1. ZnSe in R3m, +0.5% biaxial strain in the (0001) plane: PBEsol volume 22.6 Å³/atom; vs measured: unstrained ZnSe (F-43m): volume = 22.76 Å³/atom (diffraction)
2. Ga4GeSb2Te in Fmm2, I-42m order: optB88-vdW calculated band gap 0.00 eV
3. Fe4TiSi3 in P4/mmm, +1% biaxial strain in the (001) plane: MACE-MPA-0 (machine-learned potential) volume 11.0 Å³/atom
4. Hf2Zr4CoSn2 in Amm2: rVV10 density of states within about 0.2 eV of the Fermi level 0.988 states/eV per atom
5. CsYbO2 in R-3m: r2SCAN mean electron mass 0.45 m_e
6. Ru3Co2Rh3 in Pmm2: vdW-DF-cx density of states within about 0.2 eV of the Fermi level 1.266 states/eV per atom, spin polarisation near the Fermi level 1.56 %, largest spin moment on one atom 1.154 μB
7. BiTe in F-43m: r2SCAN+D3(BJ) (remark: doubtful: it includes the strain energy of another functional's geometry) energy relative to the rocksalt structure 356.9 meV/atom
8. ScP in P-6m2, uniaxial strain ε = +3% along [11-20]: HSE06 calculated band gap 0.00 eV; vs measured: unstrained ScP (Fm-3m): band gap = 1.1 eV
9. Hf4Fe3Ir in P4/mmm: r2SCAN bulk modulus 169 GPa
10. CdHg2Zn2S5 in R3m: PBEsol volume 22.7 Å³/atom
11. Bi2Se3O10 in C2/c: PBEsol energy of formation -1.03 eV/atom
12. Ag3In2Sn3 in R-3m: r2SCAN+rVV10 energy of formation 0.11 eV/atom
13. Hf4CO in Cmmm: r2SCAN volume 15.8 Å³/atom
14. Sr2CaMgCu4Sb4 in C2/m: PBEsol volume 22.7 Å³/atom
15. MoCo4Cu in I422: PBEsol reflectance at 589 nm 62.64 %, refractive index at 193 nm 1.187
16. Mn5Ga in Cmmm, +1% biaxial strain in the (001) plane: PBEsol+DMFT calculated band gap 0.00 eV
17. LaAuGa in P63/mmc: SevenNet-l3i5 (machine-learned potential) volume 24.5 Å³/atom
18. Sr2VNbO6 in C2/m, without spin polarization: r2SCAN density of states within about 0.4 eV of the Fermi level 0.371 states/eV per atom
19. Ga6P3AsSb2 in P3m1: PET-MAD-S 1.6 (machine-learned potential) lowest optical phonon at the zone centre (negative if imaginary) 37.39 cm⁻¹
20. Ag2ZnGeSe4 in Pmn2_1: PET-OMAD-S (machine-learned potential) volume 24.2 Å³/atom
21. InTi4NiSe8 in F-43m: PBEsol density of states within about 0.4 eV of the Fermi level 0.624 states/eV per atom, spin polarisation near the Fermi level 28.37 %, shear modulus (Hill average) 29.14 GPa, Young's modulus (Hill average) 78.61 GPa, elastic constant C11 117.0 GPa, elastic constant C12 71.27 GPa
22. rock-salt LaSb in Fm-3m: LDA volume 33.0 Å³/atom; vs measured: volume = 34.17 Å³/atom (diffraction)
23. CoTiVO4 in Cm: r2SCAN mean distance from the Co site to its 3 nearest neighbours 1.988 Å
24. Mg6GeO8 in Fm-3m, biaxial ε_∥ = +1.6%, (001) plane: rigid-ion Morse (force field) energy relative to the unstrained cell 3.949 meV/atom, mean in-plane stress, positive in tension 3.754 GPa
25. Zr8Cu2FeNi in P422: SevenNet-l3i5 (machine-learned potential) volume 19.0 Å³/atom
26. PdNi3Au3In3 in P3m1, -0.8% biaxial strain in the (0001) plane: PBEsol volume 16.7 Å³/atom
27. TaRuMn2O8 in Imm2: r2SCAN largest spin moment on one atom 3.690 μB
28. Cs2FeBrF6 in I4/mmm, uniaxial strain ε = -1.2% along [110]: r2SCAN largest spin moment on one atom 4.217 μB, energy relative to the unstrained cell 0.636 meV/atom, uniaxial stress, positive in tension -0.570 GPa
29. Zr3ZnP in Cmcm, at the lattice parameters of Zr3SiP: PBEsol mean distance to the nearest neighbour 2.542 Å, mean distance from the Zn site to its 8 nearest neighbours 2.872 Å
30. Ta4Ni3 in P6/mmm: r2SCAN lattice constant a 4.863 Å, lattice constant c 4.974 Å, density 14.67 g/cm³, mean distance to the nearest neighbour 2.546 Å
31. Mg4Pt2PdZn in R-3m: PBEsol density of states within about 0.2 eV of the Fermi level 0.338 states/eV per atom, shear modulus (Hill average) 31.61 GPa, Young's modulus (Hill average) 86.13 GPa, elastic constant C11 180.6 GPa, elastic constant C12 77.88 GPa, elastic constant C13 54.74 GPa
32. C18H8N4Te2 in C2/m, +1% biaxial strain in the (001) plane: HSE06+D3(BJ) volume 11.0 Å³/atom